| Crystal | Space group | Case | observed | Method | Remark | Atomic volume [Å^3/atom] |
|---|---|---|---|---|---|---|
| Rh2Cu7 | Fmmm, No. 69 | - | - | DFT (PBEsol) | - | 11.9 |
| LaTlSeTe | P-6m2, No. 187 | -1.6% (0001) biaxial strain | - | DFT (PBEsol) | - | 32.7 |
| bismuth orthoniobate | C2/c, No. 15 | -0.75% (010) biaxial strain | unstrained BiNbO4 (P-1): volume 13.55 Å³/atom (diffraction) | DFT (PBEsol) | - | 12.9 |
| Ta2OsIr2NiZn2 | C222, No. 21 | ordered P-4m2 structure | - | SevenNet-l3i5 (machine-learned potential) | doubtful: it relaxed to a cell whose proportions differ from the given one's by over 8% | 14.9 |
| calcite-type iron(III) borate | - | - | volume 8.95 Å³/atom (diffraction) | DFT (r2SCAN) | - | 8.9 |
| Ir7Hg | Fm-3m, No. 225 | - | - | MS2 | - | 14.6 |
| LiMgSc8Ag2Zn4 | P2/m | - | - | DFT (PBEsol) | - | 19.1 |
| Ti4SnSb | P-6m2, No. 187 | - | - | mBEEF | - | 17.9 |
| indium monobismuthide | P-6m2, No. 187 | ε_[0001] = -1%, uniaxial | unstrained InBi (P4/nmm): volume 29.88 Å³/atom (diffraction) | DFT (r2SCAN) | - | 29.6 |
| Nb | Im-3m | - | volume 18.07 Å³/atom (diffraction) | HISS | - | 17.8 |
| ScGeSbSe4 | R3m, No. 160 | +0.8% (0001) biaxial strain | - | DFT (LDA) | - | 23.5 |
| Sr2Cu2ZrSe5 | C2/m, No. 12 | ε_[010] = +3%, uniaxial | - | SevenNet-l3i5 (machine-learned potential) | - | 24.1 |
| Hf5Zr3N8 | P2/m | - | - | DFT (r2SCAN) | - | 11.7 |
| ZrPd8 | I4/mmm | - | - | EAM (force field) | - | 15.7 |
| magnesium fluorozirconate | P4/mmm, No. 123 | - | - | r2SCAN+SOC | - | 16.7 |
| Y3Rh2Pt | P4/mmm | - | - | hybrid DFT (HSE06) | - | 20.3 |
| Nb3Pt5 | P4/mmm, No. 123 | - | - | hybrid DFT (HSE06) | - | 15.8 |
| Co2CuAl4 | R-3m, No. 166 | - | - | MACE-MPA-0 (machine-learned potential) | - | 13.1 |
| Pt4GeTe5 | R-3m, No. 166 | +2.4% (11-20) biaxial strain | - | DFT (PBEsol) | - | 22.0 |
| PtPdNi2SiGe3 | Pm, No. 6 | ε_[001] = -1.6%, uniaxial | - | SevenNet-l3i5 (machine-learned potential) | - | 14.8 |
| Li4RhAg3 | R-3m | - | - | PET-MAD-S 1.6 (machine-learned potential) | - | 14.3 |
| Hf6ZrTiN2 | P4/mmm | - | - | SevenNet-l3i5 (machine-learned potential) | - | 18.2 |
| In3GaAs3Sb | Cm, No. 8 | - | - | r2SCAN+D3(BJ) | - | 28.1 |
| TaNbN2 | P-3m1 | +0.75% biaxial strain in the (11-20) plane | - | MS-B86bl | - | 10.9 |